DFT results

Task: estimate the PBEsol result for TiPtGe (P63mc).
Answer: resistivity at 300 K 58.0 μΩ cm
In experiments on TiPtGe (Pnma), the resistivity is 1085 μΩ cm (polycrystal, 300 K, four-probe).

Task: estimate the PET-OMat-S+D3(BJ) (machine-learned potential) result for BeCu2Br2Cl2 (Fmm2).
Answer: formation energy -0.86 eV per atom

Task: estimate the PBEsol result for Ta2Pt2In (I4/mmm).
Answer: bulk modulus 170 GPa

Q: What does PBEsol give for Al6AsN5 (P31m)?
A: The mean electron effective mass is 0.26 electron masses.

Q: What does HLE17 give for Cs2ZnI3Cl (Immm)?
A: The theoretical smallest direct gap is 2.455 eV.

Task: estimate the LDA result for NaCaAsO4 (I-4).
Answer: formation energy -2.06 eV per atom

Q: What does SOGGA give for Rb4HClBr2 (P2/m) (-3% axial strain in the [001] direction) (remark: without LO-TO splitting)?
A: The highest zone-center phonon frequency is 453 cm⁻¹.

Q: What does HSE06 give for Pd2Au (Immm) (remark: doubtful: it includes the strain energy of another functional's geometry)?
A: The formation energy is -0.09 eV per atom.